[r2SCAN+rVV10] PtSr (Cmcm, #63): ΔHf = -0.82 eV/atom
[r2SCAN] Be2CaN2 (I4/mcm, #140): ΔHf = -1.27 eV/atom
[r2SCAN] Rb2B9C2N7 (Cmcm, #63): ΔHf = -1.05 eV/atom
[r2SCAN+rVV10] Y3Te4F (C2/m, #12): ΔHf = -2.07 eV/atom
[PBEsol] Ru2LaSiN (Cmcm, #63): ΔHf = -0.81 eV/atom
[r2SCAN] D022-TiGa3 (I4/mmm): ΔHf = -0.40 eV/atom
[r2SCAN+rVV10] BeCuBr3 (P2221, #17): ΔHf = -0.80 eV/atom
[r2SCAN+rVV10] α-Hg3S2Cl2 (I213): ΔHf = -0.56 eV/atom
[PBE] Ba2Ca2Al3Si3 (Amm2): ΔHf = -0.37 eV/atom
[optB86b-vdW] BaAs4O6S (P6/mmm, #191): ΔHf = -1.49 eV/atom
[r2SCAN] NiNb3Si3 (Immm, #71): ΔHf = -0.70 eV/atom
[r2SCAN] AlInO3 (R3c, #161): ΔHf = -2.52 eV/atom
[r2SCAN] Na2ThF6 (P321): ΔHf = -3.84 eV/atom
[r2SCAN] BiTl (Pm-3m, #221): ΔHf = 0.12 eV/atom
[r2SCAN+rVV10] BaCdO2 (Pnma): ΔHf = -2.12 eV/atom
[r2SCAN] AlAcSi (C2/m, #12): ΔHf = -0.62 eV/atom
[r2SCAN] CuSiBSe4 (I-4, #82): ΔHf = -0.25 eV/atom
[r2SCAN] K3MoO4(OH) (Cc): ΔHf = -2.01 eV/atom
[r2SCAN] Cu4NpSi2 (Cmmm, #65): ΔHf = -0.32 eV/atom
[r2SCAN] LaThNi4 (F-43m): ΔHf = -0.27 eV/atom
[LDA] ThBaNaF7 (P21/m, #11): ΔHf = -4.02 eV/atom
[r2SCAN] InCu2LuO4 (R-3m, #166): ΔHf = -1.95 eV/atom
[r2SCAN] BiF3 (Pnma): ΔHf = -2.61 eV/atom; vs expt.: formation enthalpy = -899.6 kJ/mol, or -2.331 eV/atom (solution calorimetry)
[PBEsol] Ni2Y2O7 (Fd-3m, #227): ΔHf = -2.10 eV/atom